Simulation summary

HSE06@PBE predicts that a P_N center in a sheet of ZrNBr (zirconium nitride bromide) (1/8 substitution) has a calculated widest band gap in the vicinity of the Fermi level of 2.418 eV and a calculated energy of the lowest unoccupied state relative to the highest occupied state of 2.418 eV.

MACE-MPA-0 (machine-learned potential) gives InGaAl2P2N2 [Pm] a volume of 16 A^3/atom.

PET-OMat-S (machine-learned potential) gives a Cu_Mo (q = 0) center (next to 8 Al and 2 Cu) in Mo2CuNiAl8 [P4/mmm] (24-atom cell, chemical potentials of the pure elements) a formation energy of 1.7 eV.

PBE+D3(BJ) predicts that a neutral H interstitial in MoTe2 [P21/m] (24-atom cell) has an electronic density of states near the Fermi level (within about 0.4 eV) of 0.390 states/eV per atom.

PBE predicts that GeSiC [C2/m] has an a-axis length of 11.42 Å, a unit-cell edge length b of 3.436 Å, a unit-cell parameter c of 4.973 Å, a density ρ of 4.253 g cm⁻³, an average nearest-neighbor distance of 1.853 Å and a lattice parameter β (conventional cell) of 115.6 deg.

r2SCAN gives the (010) FeB-type lanthanum monosilicide surface (6.0 Å thin film) a work function of 3.0 eV.

PBE gives MoAlB MAB phase (remark: doubtful: it includes the strain energy of another functional's geometry) a heat of formation of -0.4 eV atom⁻¹. Experiment gives it a formation enthalpy of -132 kJ/mol (layered orthorhombic MoAlB, ceramic, 298 K, thermal analysis and calorimetry with literature data for MoB and Al).

PBEsol predicts that the (010) GaAlAs2 surface [Pmc21] (6.9 Å thin film) has an average nearest-neighbor distance of 2.419 Å, a film thickness (nucleus to nucleus) of 5.180 Å and a shortest nearest-neighbor distance of 2.384 Å.

PBEsol predicts that a V_Na (q = 0) center in anhydrous sodium sulfate-V (42-atom supercell) has a M_tot per cell of 1 μ_B and a largest atomic spin magnetic moment of 0.060 μ_B.

HSE06@PBE gives the (111) surface of vacancy-ordered double perovskite Cs2SnBr6 [Fm-3m] (6.2 Å film) a valence band maximum below the vacuum level of 7.1 eV.

PBE gives a Cu_Al (q = 0) center (next to 5 Al, 3 Cu, 2 Mo and 2 Ta) in TaMo2Cu2Al6 [Cm] (33-atom supercell) an average outward displacement of the defect's nearest neighbors of -0.020 Å and a maximum atomic displacement in the host lattice of 0.201 Å.

PBE gives TaWSi4 [Cmmm] a volume of 14 A^3/atom.

PBEsol predicts that Mn2Fe3Co3 [R-3m] has a magnetic moment per atom of 2.1 μB/atom.

PBEsol predicts that the (001) Ni3Al4 surface [C2/m] (13.7 Å thin film) has a work function of 4.2 eV.

MACE-MPA-0 (machine-learned potential) predicts that CdZn4S5 [R3m] has a volume of 21 A^3/atom.

optB88-vdW gives ZrTi3Si4 [Pm] an electronic density of states near the Fermi level (within about 0.4 eV) of 0.416 states/eV per atom.

r2SCAN gives Cs3P2Cl9 [P-3m1] a heat of formation of -1.4 eV atom⁻¹.

PBE predicts that Co2PtPd [Pmmm] has a Poisson's ratio (Hill) of 0.291, a polycrystalline P-wave velocity of 4.979 km s⁻¹, a transverse acoustic velocity v_T in polycrystalline form of 2.701 km s⁻¹ and a Debye temperature from elastic wave velocities of 377.8 K.

MACE-MPA-0+D3(BJ) (machine-learned potential) predicts that a Cd_Al center (site 1 of 4) in Al7PAs6 [Cm] (1/14 substitution) has an energy of substitution of 1.3 eV.

PBE predicts that PbSn4Se5 [I4/mmm] has a Voigt–Reuss–Hill shear modulus of 28.14 GPa, a Young's modulus (Voigt–Reuss–Hill average) of 70.64 GPa, a C11 of 84.22 GPa, a C12 of 48.44 GPa and a C13 of 11.56 GPa.

vdW-DF-C09 predicts that a H_i (q = 0) center in alpha-stannous oxide (32-atom supercell) has an electronic density of states near the Fermi level (within about 0.4 eV) of 0.071 states/eV per atom.

LDA gives a Ge_Al center (site 1 of 3) in YAl3O6 [R3] (16.7% Ge substitution) a M_tot per cell of 0.902 μ_B and a largest atomic spin magnetic moment of 0.152 μ_B.

PBEsol gives CaIrO3 (calcium iridate) [Cmcm] a calculated E_g of 0.0 eV. As measured, it has a band gap of 0.34 eV (post-perovskite, resistivity).

r2SCAN gives a P_Te (q = 0) center in a sheet of FePTe3 (30-atom supercell) a calculated widest band gap in the vicinity of the Fermi level of 0.340 eV and a calculated energy of the lowest unoccupied state relative to the highest occupied state of 0.000 eV.

PBEsol predicts that ScAlO3 (scandium aluminate) [R3c] has a density ρ of 4.091 g cm⁻³, an average nearest-neighbor distance of 1.912 Å, an a-axis length of 5.064 Å, a unit-cell parameter c of 13.15 Å, a mean nearest-neighbour (NN) distance of scandium for a coordination number of 6 of 2.121 Å and a mean nearest-neighbour (NN) distance of aluminum for a coordination number of 6 of 1.922 Å. Experiment gives ScAlO3 (perovskite, Pnma) a density of 4.28 g/cm³.

SCAN predicts that a nanosheet of MgSn2GeO4 has a heat of formation of -1.6 eV atom⁻¹.

PBEsol predicts that a Si_P center (next to 2 Al and 2 Ga) in Ga2AlPAs2 [Pm] (1/4 substitution) has an a-axis length of 6.875 Å, a unit-cell edge length b of 3.963 Å, a unit-cell parameter c of 9.735 Å, an average bond length at the dopant site (4 nearest neighbors) of 2.405 Å and a relative variation of the volume per atom of 0.908 %.

LDA predicts that Sr2ZrTiO6 [Fm-3m] has a volume of 13 A^3/atom.

GFN1-xTB (tight binding) predicts that In2Ga5P7 [R3m] has a C44 of 31.45 GPa.

PBE+D3(BJ) predicts that an In_Al (q = 0) center (site 2 of 3) in In2GaAl3N6 [P3m1] (36-atom cell, chemical potentials of the pure elements) (remark: doubtful: it includes the strain energy of another functional's geometry) has a formation energy of 2.7 eV.

rev-vdW-DF2 gives a B_Si center (site 1 of 2) in SnSi2Ge3 [Pmn21] (1/8 substitution) (remark: doubtful) an energy of substitution of 0.8 eV.

PBEsol predicts that a Si_C (q = 0) center (site 1 of 6) in PbSi5C6 [P3m1] (36-atom cell, chemical potentials of the pure elements) has a formation energy of 2.9 eV.